{"compound": "Bi2O3", "space_group": "I-43d", "method": "DFT-r2SCAN", "cell volume per atom [Å3/atom]": 21.9, "measured": "Bi2O3 (P-421c): volume = 16.88 Å³/atom (diffraction)"}
{"compound": "YHf₃N₃ (yttrium hafnium nitride)", "space_group": "R3m", "method": "DFT-r2SCAN", "cell volume per atom [Å3/atom]": 14.0}
{"compound": "Cd₅F₄H₆O₈Pb", "space_group": "P1", "method": "derived from G0W0 from HSE06", "ΔEg (G₀W₀ − HSE06) [eV]": 1.06}
{"compound": "AsCa₂F₅MnSr", "space_group": "P6₃mc", "method": "r2SCAN+U", "density [g/cm^3]": 3.85, "energy relative to competing phases [meV/atom]": 82}
{"compound": "V3Fe5Zn2", "space_group": "Cm", "method": "DFT-r2SCAN", "ΔHf [eV atom⁻¹]": -0.06}
{"compound": "Co-Ir compound CoIr₃", "space_group": "I4/mmm", "method": "DFT-r2SCAN", "maximum magnetic moment on an individual atom [μ_B]": 2.08, "magnetic polarization J [T]": 0.57, "Fermi-level spin polarization magnitude [%]": 22, "E(lowest non-FM order) − E(FM) [meV per magnetic atom]": 5}
{"compound": "VSbO4Se", "space_group": "P21", "method": "r2SCAN+U+rVV10", "density [g/cm^3]": 5.38, "energy relative to competing phases [meV/atom]": 73}
{"compound": "ScSiTe₃", "space_group": "R3̄", "method": "DFT-HSE06", "calculated bandgap energy [eV]": 1.32}
{"compound": "Pu-Ag-Hg compound Pu₅AgHg₂", "space_group": "Cmmm", "method": "DFT-r2SCAN", "ΔHf [eV atom⁻¹]": -0.23}
{"compound": "Al₄C₂Ge", "space_group": "R3̄m", "method": "DFT-r2SCAN", "cell volume per atom [Å3/atom]": 14.3}
{"compound": "Sc₂Se₆SiSn", "space_group": "R3", "method": "r2SCAN+rVV10", "ΔHf [eV atom⁻¹]": -1.14}
{"compound": "BaCaRe₂O₆ (barium calcium rhenium oxide)", "space_group": "Pmc2₁", "method": "DFT-HSE06", "ΔHf [eV atom⁻¹]": -2.11}